DFT results

Q: What does PET-OMAD-S (machine-learned potential) give for Mg2STe in R3m?
A: The minimum optical phonon frequency ω$_{min}$ at the Γ point (imaginary modes negative) is 28.48 cm^-1.

Task: estimate the MS0 result for LaMnBiO$_6$ in No. 149 (remark: not the ground state).
Answer: net magnetic moment μ 0.33 μB/atom

Q: What does DFT (r2SCAN) give for In3GaTeS3 in Pm?
A: The electron effective mass is 0.38 m_0.

Q: What does PET-OMat-S (machine-learned potential) give for Cs$_3$RbN$_6$Br$_2$ in No. 75?
A: The formation energy is -0.79 eV/atom.

Task: estimate the DFT-LDA result for AgI in No. 67.
Answer: calculated energy gap 1.74 eV
In the lab, AgI (phase not stated) shows a band gap of 2.8 eV (direct).

Task: estimate the SevenNet-0 (machine-learned potential) result for BaSrCdB$_2$O$_6$ in No. 8.
Answer: formation energy -2.51 eV/atom

Q: What does GW (G0W0 from HSE06) give for iridarsenite (IrAs$_2$)?
A: The calculated minimum direct band gap is 1.831 eV.

Q: What does DFT-LDA give for CsAu in No. 225 (remark: without LO-TO splitting)?
A: The highest-frequency Γ mode without LO–TO splitting is 63 cm^-1.

Task: estimate the DFT (PBEsol) result for VLi2RbO4 in I-42m, #121.
Answer: single-crystal elastic constant C13 29.57 GPa, single-crystal elastic constant C33 81.12 GPa, single-crystal elastic constant C44 18.26 GPa, ν$_H$ 0.314, longitudinal sound speed in the polycrystalline material 5.033 km s⁻¹ and speed of sound (shear waves, polycrystal) 2.619 km s⁻¹

Q: What does DFT (PBEsol) give for Ba2CaB2O6 in C2/m?
A: The volume is 13.5 Å³ per atom.
In the lab, it shows a volume of 13.76 Å³/atom (diffraction).

Q: What does DFT (PBEsol) give for TaAs in No. 109 (+1.5% shear strain between [001] and [110])?
A: The strain-induced change in total energy is 1.039 meV atom⁻¹ and the shear stress is 1.295 GPa.

Task: estimate the mBEEF result for Ga$_2$Al$_2$BP$_5$ in No. 160 (remark: doubtful: it includes the strain energy of another functional's geometry).
Answer: formation energy -0.42 eV/atom